Q: What does PBEsol give for PtPd3Ni2Si3 (Amm2) (+2% uniaxial strain along [001])?
A: The density of states within about 0.2 eV of the Fermi level is 0.210 states/eV per atom, the energy relative to the unstrained cell is 2.493 meV/atom and the uniaxial stress, positive in tension is 3.062 GPa.

Q: What does r2SCAN give for Al4 Cu1 Ni3 (R-3m) ((0001) biaxial strain, ε = -2%)?
A: The density of states within about 0.2 eV of the Fermi level is 0.319 states/eV per atom.

Q: What does PBE give for PtNiGe2 (P21/m)?
A: The density of states within about 0.2 eV of the Fermi level is 0.366 states/eV per atom.

Task: estimate the RPBE result for Al1 La2 O6 Ru1 (P4/mmm) (under an applied pressure of 12 GPa).
Answer: density of states within about 0.2 eV of the Fermi level 0.335 states/eV per atom

Experiment gives PtFe3 (Pm-3m) an ordered moment of 2.7 μB (ordered fcc, for Fe).
Task: estimate the PBE result for L12-ordered PtFe3.
Answer: density of states within about 0.2 eV of the Fermi level 1.110 states/eV per atom, spin polarisation near the Fermi level -63.70 % and largest spin moment on one atom 2.727 μB

Q: What does PBE give for A15 Zr3Au ((110) biaxial strain, ε = -1%)?
A: The density of states within about 0.2 eV of the Fermi level is 1.077 states/eV per atom, the energy relative to the unstrained cell is 2.439 meV/atom and the mean in-plane stress, positive in tension is -1.942 GPa.

Task: estimate the rev-vdW-DF2 result for rock-salt TiN (Fm-3m).
Answer: density of states within about 0.2 eV of the Fermi level 0.423 states/eV per atom and mean Fermi velocity 6.997 10⁵ m/s

Experiment gives Fe (Im-3m) a shear modulus of 80 GPa (average value for common material). Experiment gives Fe (bcc, Im-3m) a Young's modulus of 211 GPa.
Q: What does PBE give for iron (Fm-3m) (remark: doubtful)?
A: The density of states within about 0.2 eV of the Fermi level is 1.620 states/eV per atom, the mean Fermi velocity is 3.771 10⁵ m/s, the shear modulus (Hill average) is 173.3 GPa, the Young's modulus (Hill average) is 432.1 GPa, the elastic constant C11 is 425.0 GPa and the elastic constant C12 is 213.9 GPa.

Task: estimate the PBE result for Ge1 Sn1 (C2/m).
Answer: density of states within about 0.2 eV of the Fermi level 0.465 states/eV per atom

Task: estimate the LDA result for gamma-molybdenum monocarbide (P-6m2) (under an applied pressure of 6 GPa).
Answer: density of states within about 0.2 eV of the Fermi level 0.205 states/eV per atom and mean Fermi velocity 5.848 10⁵ m/s

Q: What does PBEsol give for As2 Ba1 Ni2 (I4/mmm) (under an applied pressure of 20 GPa)?
A: The density of states within about 0.2 eV of the Fermi level is 0.544 states/eV per atom.

Task: estimate the PBEsol result for Mg2PtAg (P4/mmm).
Answer: density of states within about 0.2 eV of the Fermi level 0.331 states/eV per atom and mean Fermi velocity 7.954 10⁵ m/s

Q: What does PBEsol give for C1 Mo1 W1 (R3m)?
A: The density of states within about 0.2 eV of the Fermi level is 0.485 states/eV per atom, the mean Fermi velocity is 5.866 10⁵ m/s, the Drude plasma energy (mean over directions) is 6.234 eV, the Drude plasma energy (in the basal plane) is 6.654 eV, the Drude plasma energy (along c) is 5.296 eV and the resistivity times mean free path, ρλ (mean over directions) is 8.315 10⁻¹⁶ Ω m².

Q: What does PBE give for Ni1 Pd2 Pt1 Si4 (Pm)?
A: The density of states within about 0.2 eV of the Fermi level is 0.283 states/eV per atom.

Q: What does LDA give for HfNbC2 (P4/mmm) (+1.5% biaxial strain in the (001) plane)?
A: The density of states within about 0.2 eV of the Fermi level is 0.304 states/eV per atom and the mean Fermi velocity is 7.004 10⁵ m/s.

Q: What does LDA give for In1 Se4 Ta1 (P-6m2)?
A: The density of states within about 0.2 eV of the Fermi level is 0.786 states/eV per atom.

Task: estimate the r2SCAN result for HfTi3Si3Ge (Pm).
Answer: density of states within about 0.2 eV of the Fermi level 0.273 states/eV per atom

Task: estimate the PBEsol result for PtCoAl2 (Fm-3m).
Answer: density of states within about 0.2 eV of the Fermi level 0.432 states/eV per atom, mean Fermi velocity 4.985 10⁵ m/s, spin polarisation near the Fermi level -15.71 % and largest spin moment on one atom 0.850 μB

Task: estimate the TPSS result for indium nitride (P-6m2).
Answer: density of states within about 0.2 eV of the Fermi level 0.152 states/eV per atom, mean Fermi velocity 3.949 10⁵ m/s and energy relative to the wurtzite structure 472.7 meV/atom

Task: estimate the rev-vdW-DF2 result for Nb1 Ru2 (Fd-3m).
Answer: density of states within about 0.2 eV of the Fermi level 1.229 states/eV per atom

Task: estimate the PBE result for Hf1 Si2 W1 (P-6m2) (at the lattice parameters of WTiSi2).
Answer: density of states within about 0.2 eV of the Fermi level 0.397 states/eV per atom and mean Fermi velocity 4.907 10⁵ m/s

As measured, Ni (Fm-3m) has an ordered moment of 0.6 μB (for Ni, reduced to saturation at 0 K).
Q: What does WC+SOC give for hcp nickel?
A: The density of states within about 0.2 eV of the Fermi level is 1.962 states/eV per atom and the largest spin moment on one atom is 0.666 μB.

Task: estimate the WC result for Ge1 Pd2 Si1 (Pmn21).
Answer: density of states within about 0.2 eV of the Fermi level 0.306 states/eV per atom

Q: What does RPBE give for Ge1 P4 Si2 Zn1 (I-4)?
A: The density of states within about 0.2 eV of the Fermi level is 0.235 states/eV per atom.